Computed values

According to PBE, FeB-type manganese monoboride has a lattice constant a of 5.441 Å, a unit cell dimension b of 2.981 Å and a unit-cell parameter c of 4.111 Å. When it is measured, a = 5.58, b = 2.98, c = 4.15 Å (room-temperature XRD, on the paper's own axes).

According to PBE0, gold(I) iodide (AuI) in P42/ncm, tetragonal has a calculated electronic band gap of 4.2 eV.

According to revPBE+D3, B1 potassium bromide has a B_0 of 14 GPa. Measurements on it find a bulk modulus of 15.2 GPa (295 K, average of room-temperature measurements in Landolt-Börnstein).

According to rev-vdW-DF2, sulvanite-type copper niobium sulfide has a lattice constant a of 5.469 Å. Experimentally, it has a = 5.5 Å (X-ray diffraction).

At the PBE0 level, alpha-magnesium bismuthide shows an E_form of -0.3 eV/atom. Measurements on it find a formation enthalpy of -36.5 kcal/mol, or -0.317 eV/atom.

At the PBEsol level, cadmium orthosilicate (Cd2SiO4) in Fddd, orthorhombic shows a lattice constant a of 6.004 Å, a unit cell dimension b of 9.826 Å and a unit-cell parameter c of 11.820 Å. Experimentally, it has a = 6.011 Å (single crystal, single-crystal X-ray diffraction, on the paper's own axes).

According to PBE+D3, pyrite-type nickel disulfide in Pa-3, cubic (remark: D3 may have made this false) has a μ_spin(Ni) of 0.54 Bohr magnetons. Experimentally, it has an ordered moment of 1.17 μB (for Ni, 4.2 K, neutron powder diffraction).

At the vdW-DF3-opt2 level, tantalum tetrachloride (TaCl4) in C2/m, monoclinic shows a calculated min. direct gap of 1.11 eV.

At the DD-r2SCANH with spin-orbit coupling level, strontium aluminate (SrAl2O4) in P21, monoclinic (r2SCAN-optimized structure) shows a calculated min. direct gap of 8.11 eV. In experiments on SrAl2O4 (P21), the band gap is 6.5 eV.

According to OFR2, aluminum antimonide (AlSb) has a B_0 of 56 GPa. Experiment gives AlSb (F-43m) a bulk modulus of 58 GPa (zincblende).

According to B3LYP, cubic boron arsenide in F-43m, cubic (remark: of the electrons alone, at long wavelengths) has a refractive index of 2.97 and a birefringence of 0.000. As measured, it has a refractive index of 3.02 (single crystal, at 778 nm, Brewster angle).

At the AM05 level, 1T-titanium diselenide shows an average volume per atom of 22 A^3/atom. When TiSe2 (P-3m1) is measured, the volume is 21.80 Å³/atom (diffraction).